DFT results

formula  symmetry  functional  cell volume per atom [A^3/atom]  experiment
Ag2IrBr6  P-31m, trigonal  r2SCAN+rVV10  26.7  -
kappa-Zr9Mo4B  -  r²SCAN  19.8  -
Sc8Ga2Si  C2/m, monoclinic  r²SCAN  21.5  -
Zr2MoB6  P6/mmm, hexagonal  r²SCAN  9.7  -
Pr8CoGa3  P63mc, hexagonal  r²SCAN  28.5  -
Ag2SO4 (silver sulphate)  I-42m, tetragonal  r²SCAN  15.1  Ag2SO4 (Fddd): volume = 13.40 Å³/atom (diffraction)
La3FeGa5  P-62m, hexagonal  r²SCAN  22.5  -
C3H4KN3O4  C2/m, monoclinic  r2SCAN+rVV10  10.1  volume = 10.49 Å³/atom (150 K, diffraction)